{"compound": "ordered Nb0.5Ta0.5Ag", "space_group": "Imm2", "system": "at 3 GPa", "method": "DFT-PBEsol", "mean atomic volume [Å³/atom]": 17}
{"compound": "SiO2", "space_group": "P6222", "method": "CHGNet 0.3.0 (machine-learned potential)", "mean atomic volume [Å³/atom]": 14, "experimental value": "volume 13.23 Å³/atom (diffraction)"}
{"compound": "Ta3VSe10", "space_group": "Amm2", "method": "DFT-PBEsol", "mean atomic volume [Å³/atom]": 31}
{"compound": "Te", "space_group": "Pm-3m", "system": "started as R-3m", "method": "rVV10", "mean atomic volume [Å³/atom]": 34, "experimental value": "Te (P3121): volume 34.00 Å³/atom (diffraction)"}
{"compound": "wurtzite GaAs", "method": "LAK", "mean atomic volume [Å³/atom]": 24, "experimental value": "GaAs (F-43m): volume 22.59 Å³/atom (diffraction)"}
{"compound": "GdPtHgAg", "space_group": "F-43m", "method": "PBEsol+U", "mean atomic volume [Å³/atom]": 20}
{"compound": "hexagonal-diamond Ge", "system": "-2% biaxial strain in the (0001) plane", "method": "PET-OMat-S (machine-learned potential)", "mean atomic volume [Å³/atom]": 23, "experimental value": "unstrained Ge (Fd-3m): volume 22.63 Å³/atom (diffraction)"}
{"compound": "TaNbO5", "space_group": "P2/m", "method": "DFT-PBEsol", "mean atomic volume [Å³/atom]": 17}
{"compound": "B2 RbCl", "system": "+1% biaxial strain in the (110) plane", "method": "DFT-PBEsol", "mean atomic volume [Å³/atom]": 30, "experimental value": "unstrained RbCl (Fm-3m): volume 35.60 Å³/atom (diffraction)"}
{"compound": "ordered Li3OCl0.5Br0.5", "space_group": "P4/mmm", "method": "SevenNet-0 (machine-learned potential)", "mean atomic volume [Å³/atom]": 12}
{"compound": "ordered In0.25Ga0.25Al0.5N", "space_group": "Pmm2", "method": "DFT-r2SCAN", "mean atomic volume [Å³/atom]": 12}
{"compound": "ScIn2P2As", "space_group": "P-6m2", "system": "at 3 GPa", "method": "PBE+D3(BJ)", "mean atomic volume [Å³/atom]": 25}
{"compound": "FeCo2Pd", "space_group": "P4mm", "method": "EAM (force field)", "mean atomic volume [Å³/atom]": 12}
{"compound": "CrS2", "space_group": "P-3m1", "system": "+1.2% uniaxial strain along [1-100]", "method": "rev-vdW-DF2", "mean atomic volume [Å³/atom]": 17}
{"compound": "fcc Hf", "method": "DFT-PBE", "mean atomic volume [Å³/atom]": 23, "experimental value": "Hf (P63/mmc): volume 22.38 Å³/atom (diffraction)"}
{"compound": "MnFe5Sn2Ge2", "space_group": "Cm", "system": "+3% uniaxial strain along [100]", "method": "DFT-PBE", "mean atomic volume [Å³/atom]": 15}
{"compound": "MnS", "space_group": "P63/mmc", "system": "at 5 GPa", "method": "DFT-PBEsol", "mean atomic volume [Å³/atom]": 13, "experimental value": "MnS (F-43m) at ambient pressure: volume 21.95 Å³/atom (diffraction)"}
{"compound": "Zn6SeS2Te3", "space_group": "P31m", "system": "-0.8% biaxial strain in the (0001) plane", "method": "DFT-PBEsol", "mean atomic volume [Å³/atom]": 24}
{"compound": "CoPdNi6", "space_group": "P4/mmm", "method": "DFT-r2SCAN", "mean atomic volume [Å³/atom]": 11}
{"compound": "Ga4N3Sb", "space_group": "P3m1", "system": "at 2 GPa", "method": "rev-vdW-DF2", "mean atomic volume [Å³/atom]": 15}
{"compound": "dhcp Co", "method": "DFT-PBE", "mean atomic volume [Å³/atom]": 11, "experimental value": "Co (Fm-3m): volume 11.13 Å³/atom (diffraction)"}
{"compound": "ordered Sn0.5Si0.5O2", "space_group": "P63mc", "method": "SevenNet-0 (machine-learned potential)", "mean atomic volume [Å³/atom]": 23}
{"compound": "AlTaS4", "space_group": "Cmmm", "method": "DFT-PBEsol", "mean atomic volume [Å³/atom]": 19}
{"compound": "IrNi5Cu2Al8", "space_group": "Cmmm", "method": "DFT-PBEsol", "mean atomic volume [Å³/atom]": 12}